Computed values

We ran PBEsol on hcp Ru in P63/mmc and found that its lowest q = 0 optical phonon frequency ν<sub>opt</sub> (minus sign if imaginary) is 204.8 cm-1.

When cubic GeTe in Fm-3m is calculated with PBEsol0 (remark: doubtful: the step to a band edge, which was taken from another method's bands, may not hold here), the calculated bandgap energy is 1.03 eV. Measurements on GeTe (amorphous) find an optical gap of 0.7 eV (298 K, Tauc gap).

We ran LDA on Al1 Co2 Fe1 in Cmmm (Cmmm order with 67% unlike pairs) and found that its density of states N(E) averaged over approximately E<sub>F</sub> ± 0.4 eV is 0.455 states/eV per atom, its spin polarisation near the Fermi level is -3.73 % and its largest atomic spin magnetic moment is 2.856 μ_B. Measurements on CoFe0.5Al0.5 (Pm-3m) find an ordered moment of 2.68 μB (film, 10 nm, for Fe, 300 K, XMCD sum rules).

We ran PBEsol on Ag1 Cs1 I6 In1 Rb1 in F-43m and found that its lowest q = 0 optical phonon frequency ν<sub>opt</sub> (minus sign if imaginary) is -32.81 cm-1.

We ran PET-MAD-S 1.6 (machine-learned potential) on dolomite-type SrB<sub>2</sub>SnO<sub>6</sub> (+2% biaxial strain in the (0001) plane) and found that its elastic strain energy is 6.713 meV atom⁻¹ and its mean in-plane stress (negative in compression) is 4.582 GPa.

We ran PBE+U on Al1 Ga6 Gd1 In3 in R-3c and found that its calculated k-mesh bandgap (can be wider than the actual bandgap, values under 0.1 eV given as 0) is 0.00 eV.

When Al4 As1 Sb3 in I-42m (-1.2% biaxial strain in the (001) plane) is calculated with PBE0@PBE, the calculated bandgap energy is 2.22 eV.

We ran PBE on zinc-blende cadmium selenide (-1% uniaxial strain along [110]) and found that its atomic volume is 29.8 Å³/atom. In the lab, unstrained CdSe (P63mc) shows a volume of 28.05 Å³/atom (diffraction).

We ran WC on F1 H2 La1 in P6/mmm (-0.8% uniaxial strain along [11-20]) and found that its atomic volume is 17.1 Å³/atom.

When Ni7 Ru1 Si4 in P-3m1 is calculated with PBEsol (remark: doubtful: the average over energy may be far from the value at the Fermi level itself, and can even change the other way), the density of states N(E) averaged over approximately E<sub>F</sub> ± 0.4 eV is 0.547 states/eV per atom.

We ran MACE-MPA-0 (machine-learned potential) on Ba2 O6 Ti1 Zr1 in Fm-3m and found that its enthalpy of formation is -3.30 eV/atom.

We ran r2SCAN on B1 Ca1 Mn1 O4 in Ccc2 and found that its largest atomic spin magnetic moment is 3.700 μ_B.

When GaAl2As3 in P3m1 is calculated with LDA, the atomic volume is 22.6 Å³/atom.

We ran PBEsol on Sr2Ti2P2OF2 in I4/mmm and found that its atomic volume is 16.5 Å³/atom.

When LaCuPS in P4/nmm is calculated with PBE (remark: doubtful: it includes the strain energy of another functional's geometry), the enthalpy of formation is -1.03 eV/atom.

We ran MACE-MPA-0 (machine-learned potential) on O5 Si1 W1 in Pm (+1% biaxial strain in the (001) plane) and found that its elastic strain energy is 0.699 meV atom⁻¹ and its mean in-plane stress (negative in compression) is 0.773 GPa.

We ran PBEsol on a two-dimensional structure of germanium monosulfide (+1.2% biaxial strain in its plane) and found that its mean distance to the closest neighbouring atom is 2.372 Å, its geometric thickness (center to center of the outermost atoms) is 2.412 Å, its distance from sulfur to the closest atom in its first coordination shell is 2.372 Å and its d<sub>max</sub> from S to its first coordination shell is 2.519 Å.

When TiSn2S6 in P-3m1 is calculated with LDA, the calculated minimum direct band gap is 0.508 eV.

When a two-dimensional structure of Ge1 S2 Sb2 Te2 is calculated with PBE (remark: doubtful), the ionization potential (IP) is 5.30 eV.

We ran PBEsol+U on tetragonal PTO (+1.6% biaxial strain in the (001) plane) and found that its elastic strain energy is 4.618 meV atom⁻¹ and its mean in-plane stress (negative in compression) is 3.859 GPa.

We ran rev-vdW-DF2 on Ge2Ga2O5 in P-3m1 and found that its a-axis lattice constant is 3.104 Å, its unit cell dimension c is 12.83 Å, its mass density is 5.660 g/cc, its mean distance to the closest neighbouring atom is 2.133 Å, its distance from oxygen to the closest atom in its first coordination shell is 1.922 Å and its d<sub>max</sub> from O to its first coordination shell is 2.342 Å.

When a two-dimensional structure of As4 S3 Se3 (+2% biaxial strain in its plane) is calculated with HSE06@PBE, the calculated minimum direct band gap is 1.560 eV.

When C40 niobium disilicide (-1.5% uniaxial strain along [1-100]) is calculated with PBEsol, the atomic volume is 14.2 Å³/atom. When unstrained NbSi2 (P6222) is measured, the volume is 14.60 Å³/atom (diffraction).

When Pd2Ni2GeSi3 in Pm (-2.4% biaxial strain in the (010) plane) is calculated with PBE, the a-axis lattice constant is 5.434 Å, the lattice parameter b is 3.508 Å, the unit cell dimension c is 5.844 Å, the mass density is 7.262 g/cc, the mean distance to the closest neighbouring atom is 2.374 Å and the distance from silicon to the closest atom in its first coordination shell is 2.350 Å.

When Br1 P1 Te2 Zn4 in Pmm2 is calculated with PBE0@PBE, the calculated minimum direct band gap is 2.363 eV.

We ran PBE on WRuIr2O8 in Cmmm (-3% biaxial strain in the (100) plane) and found that its atomic volume is 10.7 Å³/atom.

We ran rev-vdW-DF2 on Ge3 S4 Sn1 in Pm (remark: doubtful) and found that its conduction-band effective mass is 0.25 m₀.

We ran PBEsol on Al2 Ga1 In2 Sb5 in Cm (-4.5% biaxial strain in the (001) plane, other dimensions held) and found that its calculated bandgap energy is 0.54 eV.

We ran MACE-MPA-0 (machine-learned potential) on titanium nitride in Fm-3m (on the lattice of ZrN) and found that its speed of sound (longitudinal, polycrystalline) is 6.468 km/s, its aggregate shear-wave velocity V<sub>S</sub> is 3.848 km/s and its Debye temperature from elastic wave velocities is 550.4 K. Experimentally, unstrained TiN (B1, Fm-3m) has a Debye temperature of 636 K (calorimetric, computed per mole of metal atoms, not per mole of all atoms, low-temperature specific heat).

We ran B3LYP on NiAs-type manganese selenide in P6<sub>3</sub>/mmc and found that its calculated bandgap energy is 2.08 eV. Measurements on MnSe (NaCl type, Fm-3m) find a band gap of 2.5 eV.

When O6 Ru1 Sr2 Zr1 in I4/m (+1.2% biaxial strain in the (001) plane) is calculated with PBEsol, the atomic volume is 13.0 Å³/atom.

We ran HSE06 on zirconium silicon telluride in P4/nmm (+1% biaxial strain in the (100) plane) and found that its calculated bandgap energy is 0.00 eV.